First-principles data

A 2D form of CaS2O6 [R3] (2 layers) was studied in HISS, where its calculated band gap equals 8.13 eV.
Within DFT (PBEsol), Pd10Mn(100) surface [C2/m] (13.4 Å film) is found to have a work function of 4.92 eV.
MnRbCsI6 [F-43m] was studied in WC, where its volume equals 36.8 Å³/atom.
IrCs2Cl4Br2(100) surface [I4/mmm] (7.4 Å film) was studied in r2SCAN meta-GGA, where its surface energy equals 0.13 J/m2.
Within DFT (PBEsol), Nb4Sr5O15 [P-3m1] is found to have a volume of 13.1 Å³/atom. When Nb4Sr5O15 (P-3c1) is measured, the volume is 13.30 Å³/atom (293 K, diffraction).
PbIn2HgI4 [C2/m] was studied in PET-OMat-S+D3(BJ) (machine-learned potential), where its bulk modulus equals 16 GPa.
Al2Co2Ti [I4/mmm] was studied in PBEsol+DMFT, where its largest lasting moment of a d shell in the paramagnet equals 0.564 μB and its largest instantaneous moment of a d shell equals 1.659 μB.
A neutral Si-on-Sn antisite defect (next to 2 Si and 2 Sn) in SnSi2 [P2/m] (24-atom cell, Sn-rich) was studied in HSE06 hybrid DFT, where its formation energy equals -0.44 eV.
GaAlRh2Ir2Ca4 [C2] was studied in PET-MAD-S 1.6 (machine-learned potential), where its volume equals 20.4 Å³/atom.
Within DFT (PBEsol), Ba4CuAgAu8Sb6 [I-42m] is found to have a volume of 24.7 Å³/atom.
Within HSE06+D3(BJ), In at the Ti position (3-fold site) in Mo2Ti2S7Te [P3m1] (1 in 8) is found to have a density of states within about 0.4 eV of the Fermi level of 0.175 states/eV per atom, a spin polarisation near the Fermi level of 10.42 %, a net spin moment of the cell of 1.461 μB and a largest spin moment on one atom of 0.316 μB.
Within DFT (PBEsol), Mn at the Si position in K2NiF4-type Ca2SiO4 (1 in 5) is found to have a net spin moment of the cell of 3 μB and a largest spin moment on one atom of 2.368 μB.